## V$_{5}$Ni$_{4}$Si$_{4}$ in I4/m, #87
PBE results
lattice constant a: 9.650 Å
length of lattice vector c: 3.471 Å

## Al3BN4 in P3m1
HSE06@PBE results
calculated energy gap: 5.91 eV

## ZrSnS$_{3}$Se in P3m1, #156
PBE+D3(BJ) results
formation energy from the elements: -1.04 eV atom⁻¹

## MnP-type PdSi in Pnma, +0.75% biaxial strain in the (001) plane
PET-OMAD-S (machine-learned potential) results
volume per atom: 14.6 Å3/atom
experiment: unstrained PdSi (Pnma): volume 14.65 Å³/atom (diffraction)

## bcc Mo
PBE results
average DOS within approximately ±0.2 eV of the Fermi level: 0.631 states/eV per atom
mean magnitude of the group velocity on the Fermi surface: 7.775 10⁵ m/s
Hill shear modulus: 119.0 GPa
Young's modulus (Voigt–Reuss–Hill average): 309.4 GPa
C11: 457.4 GPa
C12: 158.3 GPa
experiment: shear modulus 116 GPa (bcc), Young's modulus 324 GPa (wire), C11 460 GPa (bcc), C12 176 GPa (bcc)

## Co$_{2}$Cu in I4/mmm, #139
EAM (force field) results
lowest zone-center optical phonon frequency (negative if imaginary): 161.1 cm⁻¹

## ordered CdS$_{0.5}$Te$_{0.5}$ in R3m, #160, +3% uniaxial strain along [1-100]
PBE results
volume per atom: 31.7 Å3/atom

## InS in P6$_{3}$/mmc, #194
PBE+D3(BJ) results
C33: 38.91 GPa
C44: 9.97 GPa
ν (Hill average): 0.276

## HfVN$_{2}$ in P$\bar{6}$m2, #187
PBEsol results
average DOS within approximately ±0.2 eV of the Fermi level: 0.434 states/eV per atom
Hill shear modulus: 155.2 GPa
Young's modulus (Voigt–Reuss–Hill average): 396.0 GPa
C11: 507.4 GPa
C12: 181.3 GPa
C13: 164.2 GPa

## Al$_{4}$P$_{2}$AsSb in Pmm2, #25, at 1.5 GPa
PBE results
volume per atom: 23.1 Å3/atom

## AlB$_{3}$N$_{4}$ in Imm2, #44, at 3 GPa
GLLB-SC results
remark: doubtful
direction-averaged hole mass m$_{h}$ (harmonic mean): 1.315 m0

## chalcopyrite AgGaS$_{2}$ in I$\bar{4}$2d, #122
PBEsol results
Hill shear modulus: 21.90 GPa
Young's modulus (Voigt–Reuss–Hill average): 59.70 GPa
C11: 94.24 GPa
C12: 65.18 GPa
C13: 62.69 GPa
experiment: shear modulus 19 GPa, Young's modulus 52 GPa, C11 87.9 GPa (tetragonal, single crystal, 298 K), C12 58.4 GPa (tetragonal, single crystal, 298 K), C13 59.2 GPa (tetragonal, single crystal, 298 K)